Simulation summary

At the HSE06 level, TmCrO4 (space group I41/amd) (remark: 4f levels left out) shows a calculated direct gap Eg^dir of 2.35 eV. At the HSE06 level, ScSbS3 (space group P2_1/m) shows a calculated direct gap Eg^dir of 1.71 eV and a bandgap calculated with spin–orbit coupling (SOC) of 1.31 eV. According to r2SCAN+D4, AlGa3Se4 (space group P6_3mc) has a calculated direct gap Eg^dir of 1.73 eV. According to HSE06, chalcopyrite BeSiAs2 has a calculated direct gap Eg^dir of 1.66 eV and a bandgap calculated with spin–orbit coupling (SOC) of 1.54 eV. At the HSE06 level, Al2Zn3Te6 (space group C2) shows a calculated direct gap Eg^dir of 2.27 eV, a bandgap calculated with spin–orbit coupling (SOC) of 2.03 eV, a volumetric mass density of 5.07 g/cm3 and a formation energy ΔEcp relative to the most competing phases of 12 meV atom⁻¹. According to r2SCAN+U, CuCd2P2O8 (space group P-1) has a calculated direct gap Eg^dir of 2.46 eV. According to HSE06, Cd2P2Se6 (space group R-3) has a calculated direct gap Eg^dir of 2.43 eV. At the HSE06 level, beta-SrGeP2O8 shows a calculated direct gap Eg^dir of 6.69 eV. At the HSE06 level, NiC4O4 (space group Pa-3) shows a calculated direct gap Eg^dir of 5.27 eV. At the HSE06 level, ZnMg3Se4 (space group Pmn2_1) shows a calculated direct gap Eg^dir of 3.36 eV and a bandgap calculated with spin–orbit coupling (SOC) of 3.23 eV. At the HSE06 level, Nd3FeO6 (space group Cmc21) (remark: 4f levels left out) shows a calculated direct gap Eg^dir of 4.69 eV. According to HSE06, cubic barium metastannate (space group Pm-3m) has a calculated direct gap Eg^dir of 3.05 eV, a bandgap calculated with spin–orbit coupling (SOC) of 2.61 eV, a volumetric mass density of 7.21 g/cm3 and a formation energy ΔEcp relative to the most competing phases of -27 meV atom⁻¹. In the lab, BaSnO3 (Pm-3m) shows a smallest direct gap of 3.57 eV (cubic perovskite, single crystal, 300 K, STEM-EELS), a band gap of 3.0 eV and a density of 7.23 g/cm³ (cubic, calculated from lattice constant). According to HSE06, Sr4CaO5 (space group I4/m) has a calculated direct gap Eg^dir of 4.97 eV. At the HSE06 level, SnBaS2 (space group P2_1/c) shows a calculated direct gap Eg^dir of 2.55 eV and a bandgap calculated with spin–orbit coupling (SOC) of 2.36 eV. In experiments on it, the band gap is 2.4 eV (monoclinic). At the HSE06 level, SnZnCu2SeS3 (space group P1) shows a calculated direct gap Eg^dir of 1.16 eV and a bandgap calculated with spin–orbit coupling (SOC) of 1.15 eV. At the HSE06 level, AgP2 (space group P21/c) shows a calculated direct gap Eg^dir of 1.36 eV and a bandgap calculated with spin–orbit coupling (SOC) of 1.23 eV. At the HSE06 level, InAsSe (space group Pnma) shows a calculated direct gap Eg^dir of 1.33 eV and a bandgap calculated with spin–orbit coupling (SOC) of 1.31 eV. At the HSE06 level, TiPmSbO6 (space group P312) (remark: 4f levels left out) shows a calculated direct gap Eg^dir of 4.88 eV. At the HSE06 level, HfCu2Ca2S5 (space group C2/m) shows a calculated direct gap Eg^dir of 1.35 eV, a volumetric mass density of 4.63 g/cm3 and a formation energy ΔEcp relative to the most competing phases of 27 meV atom⁻¹. According to HSE06, orthorhombic beryllium silicon nitride has a calculated direct gap Eg^dir of 6.66 eV. At the HSE06 level, LiNbO3-type magnesium metastannate shows a calculated direct gap Eg^dir of 4.36 eV, a volumetric mass density of 5.73 g/cm3 and a formation energy ΔEcp relative to the most competing phases of 13 meV atom⁻¹. According to HSE06, BaLa3Sc4O11(OH) (space group Pm) has a calculated direct gap Eg^dir of 5.83 eV, a volumetric mass density of 5.63 g/cm3 and a formation energy ΔEcp relative to the most competing phases of 39 meV atom⁻¹. At the HSE06 level, Sr2Sn (space group Pnma) shows a calculated direct gap Eg^dir of 0.53 eV. According to HSE06, CuTmSe2 (space group P3m1) (remark: 4f levels left out) has a calculated direct gap Eg^dir of 2.51 eV and a bandgap calculated with spin–orbit coupling (SOC) of 1.92 eV.